Computed values

When the (0001) surface of α-quartz SiO2 in P3121 (9.2 Å film) is calculated with HSE06@PBE, the calculated lowest direct band-gap energy E_dir is 5.456 eV. Measurements on bulk SiO2 (P42/mnm) find an optical gap of 8.75 eV (single crystal, 290 K, optical absorption threshold).
When Ge2BiSbTe5 (0 1 0) in Cm, #8 (12.3 Å film) is calculated with HSE06 (remark: doubtful: differences from other cells or methods may come from unequal k-meshes, smearings or other settings), the calculated lowest direct band-gap energy E_dir is 1.211 eV.
When In5P4As in Imm2, #44 is calculated with r2SCAN (remark: doubtful: it includes the strain energy of another functional's geometry), the ΔEf is -0.4 eV atom⁻¹.
When the (11-20) surface of CoPd in P-6m2 (5.3 Å film) is calculated with PBEsol, the WF is 4.7 eV.
When InGaAl4N6 in Cm, #8 is calculated with PBEsol, the theoretical density is 4.579 g/cc, the mean nearest-neighbour (NN) spacing is 1.913 Å, the a-axis length is 16.64 Å, the lattice parameter b is 3.181 Å, the lattice parameter c is 5.159 Å and the interaxial angle β in the conventional cell is 90.22 degrees.
When In3P2As (1 0 0) in I4/mmm, #139 (5.9 Å film) is calculated with PBEsol, the calculated Eg is 0.0 eV.
When HfNi2Sb in P63/mmc, #194 is calculated with PBE, the cell volume per atom is 16 Å3/atom.
We ran PBEsol on the (11-20) surface of EuZn2PAs in P3m1 (6.1 Å film) and found that its magnetic moment is 1.4 Bohr magnetons per atom.
We ran LDA on a (0001) surface slab of nickel (about 8 Å thick) and found that its magnetic moment is 0.6 Bohr magnetons per atom.
When a nanosheet of delta-gallium selenide in P63mc, #186 (3 layers) is calculated with PBE+D3(BJ), the ionisation energy is 5.3 eV. Measurements on GaSe (P-6m2) find an ionisation energy of 5.4 eV (ultraviolet photoemission in ultrahigh vacuum).
We ran PBE0@PBE on CdZnSe2 (0 1 0) in Cm, #8 (4.1 Å film) and found that its E_vac − E_CBM is 3.0 eV.
We ran MACE-MPA-0 (machine-learned potential) on a (0 0 1) slab of cassiterite (tin dioxide) (8.0 Å film) and found that its surface formation energy is 1.9 J/m^2.
We ran r²SCAN+D4 on InGaSe2 in P63mc, #186 (remark: without LO-TO splitting) and found that its highest optical phonon frequency at Γ is 270 1/cm.
We ran PBEsol on HfZr4N5 (0 1 0) in Immm, #71 (6.8 Å film) and found that its WF is 2.2 eV.
We ran PET-MAD-S 1.6 (machine-learned potential) on Mg10AlIn3 in Cm, #8 and found that its ΔEf is -0.1 eV atom⁻¹.
When a neutral Nb vacancy (VNb) in TiNbAl6 in Cmmm, #65 (32-atom cell) is calculated with PBE, the N(E) within ~0.4 eV of EF is 0.345 states/eV per atom.
When neutral interstitial Li (Li_i) in Na2LiRh3O6 in C2/m, #12 (36-atom cell) is calculated with r²SCAN+D3(BJ), the calculated widest gap in the density of states around EF is 1.703 eV and the calculated energy separation between the highest filled and lowest empty states is 0.000 eV.
When RuCuAl4 in I422, #97 is calculated with r2SCAN, the ΔEf is -0.3 eV atom⁻¹.
When a neutral Si vacancy (VSi) in beta-silicon nitride in P63/m, #176 (28-atom cell, Si-rich) is calculated with PET-OMat-S (machine-learned potential), the formation energy is 11.2 eV.
We ran PBE on GaAlN2 (11-20) in P3m1, #156 (9.4 Å film) and found that its calculated Eg is 2.4 eV.
We ran PBEsol on neutral interstitial Pd (Pd_i) in 1T-palladium ditelluride (27-atom cell) and found that its maximum change in position of a host atom is 0.202 Å.
When a sheet of 2H-WTe2 in P63/mmc (3 layers) is calculated with LDA, the cleavage energy is 0.4 J/m^2.
When a Hg-for-Al substitution (HgAl) (6-fold site) in Ga2Al2SiO8 in Cm, #8 (1 in 4) is calculated with PBE (remark: doubtful), the net spin magnetization integrated over the cell is 0.499 μB and the maximum spin magnetic moment on a single atom is 0.114 μB.
We ran r2SCAN on a neutral P vacancy (VP) (next to 3 Al and 1 In) in In2AlP3 in P3m1, #156 (24-atom cell) (remark: doubtful: the moment doesn't fit the electron count, so bands are partly filled on this k-mesh) and found that its net spin magnetization integrated over the cell is 0.775 μB and its maximum spin magnetic moment on a single atom is 0.051 μB.